Formula & Symmetry & expt. & Method & V/N [Å³ per atom] \\
\hline
hexagonal CoNi3 & P6_3/mmc & - & GGA-PBEsol & 10.4 \\
InSiPS2 & P3m1 & - & r²SCAN+rVV10 & 21.6 \\
trigonal FeGa3N4 & P3m1 & - & r²SCAN & 11.4 \\
BaSnMoO6 & Pna21 & - & r²SCAN & 13.9 \\
triclinic CoMn2O5 & P-1 & - & r²SCAN+U & 10.5 \\
tetragonal BaAgInP2 & I-4m2 & - & HSEsol & 23.1 \\
orthorhombic Re4Tc5Ge & Amm2 & - & r²SCAN & 14.4 \\
CuAuCrO5 & C2/m & - & r²SCAN+U & 19.2 \\
Ga2N & P3m1 & - & r²SCAN & 14.0 \\
orthorhombic Sc2ZrS4 & Cmmm & - & r²SCAN+rVV10 & 19.6 \\
hexagonal Co2Rh & P6_3/mmc & - & r²SCAN & 12.0 \\
orthorhombic Zn3HfO5 & Pca2_1 & - & r²SCAN & 11.4 \\
tetragonal Rh4O3 & I4_1/amd & - & r²SCAN & 12.5 \\
tetragonal FeRhAl2 & I4/mmm & - & r²SCAN & 13.0 \\
HfGe2N4 & P4122 & - & r²SCAN & 11.1 \\
orthorhombic Fe2W2O9 & Cmc2_1 & - & r²SCAN+U & 14.3 \\
La12Co6Sn & Im-3 & - & GGA-PBEsol & 25.7 \\
monoclinic IrSb2O5 & Pc & - & r²SCAN+rVV10 & 12.3 \\
triclinic Sb2SiSe5 & P-1 & - & HSE06+D3 & 27.6 \\
tetragonal MgCdSi2As4 & I-4 & - & HSE & 23.7 \\
monoclinic TiTaC & P2_1/m & - & r²SCAN & 13.5 \\
RbPbI3 & Pnma & - & r²SCAN+rVV10 & 44.0 \\
wurtzite zinc telluride & - & volume 27.59 Å³/atom (diffraction) & r²SCAN+rVV10 & 28.1 \\
Fe3Al & Pm-3m & - & r²SCAN & 12.2 \\